| formula | space group | case | method | remark | result | measured |
|---|---|---|---|---|---|---|
| FeCo4Al5 | P4/mmm | (110) surface, 4.0 Å film | PBEsol | - | surface energy 2.43 J/m² | - |
| HfZrAuAg | P4mm | neutral Hf vacancy defect, 32-atom cell, chemical potentials of the pure elements | PBEsol | - | formation energy 3.23 eV | - |
| Pd₃Te | - | thin film exposing the (110) face, ≈14 Å thick, Pd → Pt substitution at the outermost Pd sites | HSEsol | - | calculated band gap 0.00 eV | - |
| Y₂ScTi₃Pt₃ | Amm2 | - | r2SCAN | - | mean distance from Y to its 15 nearest neighbours 3.271 Å | - |
| Mg₂SeTe | Cm | As-on-Se substitution (site 2 of 2), 1 of 12 replaced | r2SCAN+rVV10 | - | net spin moment of the cell 1 μB; largest spin moment on one atom 0.432 μB | - |
| SeS | P212121 | - | M05 | - | calculated widest gap near the Fermi level 3.075 eV; calculated gap between filled and empty levels 3.075 eV | - |
| W4Mo4Cr | Fmmm | - | PET-OMat-S (machine-learned potential) | - | volume 15.6 Å³ per atom | - |
| Bi2Sb2S3Te3 | - | neutral Bi-on-Te antisite (next to 2 Bi and 1 Sb) in a sheet, 20-atom cell, from the pure elements | SevenNet-l3i5+D3(BJ) (machine-learned potential) | - | formation energy 0.80 eV | - |
| IrPS₃Se | C2/m | - | HSE06+D3 | - | calculated band gap 2.46 eV | - |
| AgNCO | P21/m | sheet, 1 layer | r2SCAN+D3(BJ) | - | ionization energy 7.29 eV | - |
| Ni₅Ga₆ | C2/m | neutral O interstitial defect, simulation box of 33 atoms | r2SCAN+rVV10 | - | density of states within about 0.4 eV of the Fermi level 0.376 states/eV per atom | - |
| MoB | I41/amd | - | r2SCAN | - | formation energy -0.53 eV per atom | formation enthalpy = -104 kJ/mol (at 298 K) |
| HfCo2P2 | P-3m1 | - | HSE06 | doubtful: it includes the strain energy of another functional's geometry | formation energy -0.70 eV per atom | - |
| BaMgO₂(001) slab | Pnma | 18.0 Å thick film | PBEsol | - | mean distance to the nearest neighbour 2.131 Å; distance between the film's outermost nuclei 16.04 Å; shortest distance between two atoms 1.914 Å | - |
| SrAg₂In₅(100) slab | Immm | 11.0 Å thick film | r2SCAN | - | mean distance to the nearest neighbour 2.868 Å; distance between the film's outermost nuclei 9.531 Å; shortest distance between two atoms 2.753 Å | - |
| LaRh₂PtB | P4/mmm | neutral B vacancy defect, 30-atom cell, chemical potentials of the pure elements | r2SCAN+SOC | doubtful: it includes the strain energy of another functional's geometry | formation energy 0.98 eV | - |